Calculated properties

DFT (LDA) run on Mg2Cd4SeTe5 [Pmm2], neutral Te vacancy (site 2 of 5), 24-atom cell, from the pure elements (remark: doubtful: it includes the strain energy of another functional's geometry) finished: formation energy = 3.13 eV
DFT (LDA) run on NbFeB4 [P6/mmm], neutral O interstitial, 24-atom supercell finished: density of states within about 0.4 eV of the Fermi level = 0.374 states/eV per atom
PBEsol+DMFT run on Rb2NiCl5 [I4mm], Sr replacing Rb, 1 of 8 replaced finished: largest lasting moment of a d shell in the paramagnet = 1.576 μB, largest instantaneous moment of a d shell = 1.720 μB
DFT-r2SCAN run on BaSrZn2Sn2 [P-3m1], (11-20) surface, 9.2 Å film finished: surface energy = 0.81 J/m2
r²SCANh run on In5P3S3 [Pm], Pb replacing In (next to 1 P and 3 S), 1 of 15 replaced (remark: doubtful: a hybrid seldom loses a moment, so this one has probably kept a false state from its start) finished: calculated widest gap near the Fermi level = 1.023 eV, calculated gap between filled and empty levels = 0.000 eV, net spin moment of the cell = 0.000 μB, largest spin moment on one atom = 0.000 μB
DFT-HSE06 run on TaBi6O12 [R-3], neutral Bi interstitial, 38-atom cell finished: density of states within about 0.4 eV of the Fermi level = 0.096 states/eV per atom
DFT-PBEsol run on La3AuS6(110) surface [P-1], 10.7 Å slab finished: calculated band gap = 0.84 eV
DFT (LDA) run on Ni4Ag3In3 [P-3m1] finished: density of states within about 0.4 eV of the Fermi level = 0.589 states/eV per atom
DFT-PBEsol run on Mg2CdZnO4 [I-42m] finished: lowest optical phonon at the zone centre (negative if imaginary) = 123.9 cm⁻¹
DFT-HSE06 run on La5YSb6 [C2/m], neutral Sb interstitial, 36-atom cell finished: density of states within about 0.4 eV of the Fermi level = 0.159 states/eV per atom
DFT-HSE06 run on cadmium oxide [P6_3/mmc] finished: calculated band gap = 1.11 eV [measured: CdO (Fm-3m): band gap 0.8 eV]
MS1 run on BaPb4Te2S3 [Imm2] (remark: doubtful: it includes the strain energy of another functional's geometry) finished: formation energy = -0.74 eV/atom